r²SCAN gives Cu₃In in No. 225 a density ρ of 9.17 g/cc, a decomposition energy (negative if stable) of 53 meV/atom, a cohesive energy of the solid of 3.50 eV per atom and an electronic DOS g(EF) of 0.26 per eV per atom. r²SCAN predicts that KBr2Cl in P21/m has a formation energy from the elements of -1.12 eV per atom. GGA-PBEsol predicts that MoTe₂ in No. 12 has a volume per atom of 25.4 Å³ per atom. Experimentally, MoTe2 (P63/mmc) has a volume of 24.96 Å³/atom (diffraction). r²SCAN predicts that BaSn(BO₃)₂ in No. 149 has a density ρ of 4.76 g/cc, a decomposition energy (negative if stable) of 81 meV/atom and a cohesive energy of the solid of 6.00 eV per atom. r²SCAN+rVV10 predicts that TlBa2BiS4 in P2/c has an electron effective mass for density of states calculations of 1.38 mₑ, a minimum directional electron effective mass of 0.30 mₑ, a m*e along the heaviest axis of 5.42 mₑ, a splitting between the lowest and next conduction bands at the conduction band minimum of 0.02 eV, a density of states effective mass of holes mdh of 1.08 mₑ and a hole effective mass in the lightest direction of 0.32 mₑ. GGA-PBEsol gives Li₂NiN in No. 191 a density ρ of 3.38 g/cc and an electronic DOS g(EF) of 0.32 per eV per atom. r²SCAN predicts that CuZn₂GaS₄ in No. 111 has a calculated band gap Eg of 1.41 eV. a learned potential, at 300 K with vibrations, on a structure that the potential relaxed and DFT didn't predicts that Pd₂Cu₃Cd₄In in No. 123 has a V(300 K) from an ML potential including phonons of 16.33 Å³ per atom.